Simulation summary

## BaSrAu2O8 (P1)
LAK results
remark: doubtful: it includes the strain energy of another functional's geometry
ΔEf: -1.2 eV/atom

## octafluoronaphthalene (C10F8), +0.8% uniaxial strain along [010]
r²SCAN+D3(BJ) results
mean atomic volume: 12 Å³ per atom
observed: unstrained C10F8 (P21/c): volume = 11.76 Å³/atom (100 K, diffraction)

## CaPdGe (No. 14), on the lattice of CaPdSi
DFT-HSE06 results
average DOS within approximately ±0.4 eV of the Fermi level: 0.313 states/eV per atom

## NpNi2 (R-3m)
DFT-PBEsol results
mean atomic volume: 14 Å³ per atom
observed: NpNi2 (Fd-3m): volume = 14.90 Å³/atom (diffraction)

## FeSi-type CrSi, +1.5% biaxial strain in the (110) plane
vdW-DF2 results
remark: doubtful: the average over energy may be far from the value at the Fermi level itself, and can even change the other way
average DOS within approximately ±0.2 eV of the Fermi level: 1.089 states/eV per atom

## Ru2AgCu5 (No. 156)
LAK results
mean atomic volume: 14 Å³ per atom

## MnNi3Se2S2 (No. 35)
DFT-PBEsol results
mean atomic volume: 17 Å³ per atom

## Gd2Rh3Al (No. 166)
DFT-HSE06 results
mean atomic volume: 18 Å³ per atom

## Cd3SeTe2 (No. 21)
DFT (LDA) results
average DOS within approximately ±0.2 eV of the Fermi level: 0.017 states/eV per atom

## HNiOF (No. 160), spins up-up-down-down
DFT-PBEsol results
magnetization M: 0.0 μ_B/atom

## ordered RuSi0.5Ge0.5 (No. 4), on the lattice of Fe2SiGe
QSGW results
remark: doubtful
calculated bandgap: 0.5 eV
observed: unstrained RuSi0.5Ge0.5 (alloy, P213): band gap = 0.2 eV (electrical transport)

## Lu2Sc3GaN6 (No. 6)
B1WC results
calculated bandgap: 1.2 eV

## Sr2ZrAu3Sb4 (P-4m2)
HISS results
calculated bandgap: 0.0 eV

## LaNiSn (No. 194)
DFT-HSE06 results
remark: doubtful: it includes the strain energy of another functional's geometry
ΔEf: -0.6 eV/atom

## CsBe2I5 (No. 5)
HSE12+SOC results
polycrystalline transverse sound velocity: 1.128 km s⁻¹
θD from the mean sound velocity: 108.9 K

## PdAl (Cmcm), on the lattice of AuAl
DFT-PBEsol results
average DOS within approximately ±0.2 eV of the Fermi level: 0.425 states/eV per atom
average vF: 7.818 10⁵ m/s